First-principles data

r2SCAN meta-GGA gives Cd3 Mg3 Se2 Te4 in #156 (+1% biaxial strain in the (0001) plane) a lattice constant a of 4.537 Å, a c of 21.79 Å, a volumetric mass density of 4.611 g/cm^3, a mean distance to the closest neighbouring atom of 2.725 Å, a shortest bond length from Te to its first coordination sphere of 2.786 Å and a longest Te–X distance (X = first-shell neighbor) of 2.846 Å.

r2SCAN meta-GGA gives Hf2TaWC4 in Cmmm a formation enthalpy of -0.72 eV atom⁻¹.

PET-OMat-S (machine-learned potential) predicts that Ba1 Ge2 La1 Sn2 in #164 has a lowest Γ-point phonon frequency excluding acoustic modes (imaginary reported as negative) of 65.19 cm-1.

AM05 predicts that Fe1 P1 in #63 has a volume of 10.7 Å^3/atom. As measured, Fe1 P1 (Pna21) has a volume of 11.65 Å³/atom (diffraction).

r2SCAN meta-GGA gives Br6 Ca1 Cs1 La1 in #149 (remark: without LO-TO splitting) a highest-frequency Γ mode without LO–TO splitting of 206 cm-1.

r2SCAN+D3(BJ) gives Ag2 Bi1 Ga1 S4 in #82 a mh* (harmonic average over directions) of 0.739 m₀.

PET-OMAD-S (machine-learned potential) predicts that Cd1 Ga3 in #123 has a formation enthalpy of 0.05 eV atom⁻¹.

PET-OMat-S (machine-learned potential) predicts that CuGe2Sb3 in Cm has a maximum phonon frequency at Γ (simulation cell) of 211.1 cm-1.

MVS predicts that ordered InTe₀.₅S₂.₅ in #1 has an average electron effective mass of 1.00 m₀.

HSE06 hybrid DFT gives Ba2AgAs in Fm-3m (remark: doubtful: it includes the strain energy of another functional's geometry) a formation enthalpy of -0.81 eV atom⁻¹.

DFT-LDA gives Tl3AsSe3 in R3m (remark: doubtful: it includes the strain energy of another functional's geometry) a formation enthalpy of -0.22 eV atom⁻¹.

optPBE-vdW gives Cd2HgSeTe2 in C2 a volume of 30.9 Å^3/atom.

DFT-LDA predicts that In1 Pd2 Sr1 in #194 (+1% uniaxial strain along [11-20]) has a volume of 21.8 Å^3/atom.

HSE06+D3 predicts that ICl3 in P-1 (at 4 GPa) (remark: without LO-TO splitting) has a highest-frequency Γ mode without LO–TO splitting of 376 cm-1.

HSE06 hybrid DFT gives Cu1 Gd1 O1 Se1 in #129 (remark: without LO-TO splitting) a highest-frequency Γ mode without LO–TO splitting of 503 cm-1.

PET-OMat-S (machine-learned potential) predicts that KAlPH in P63mc has a lowest Γ-point phonon frequency excluding acoustic modes (imaginary reported as negative) of 74.27 cm-1.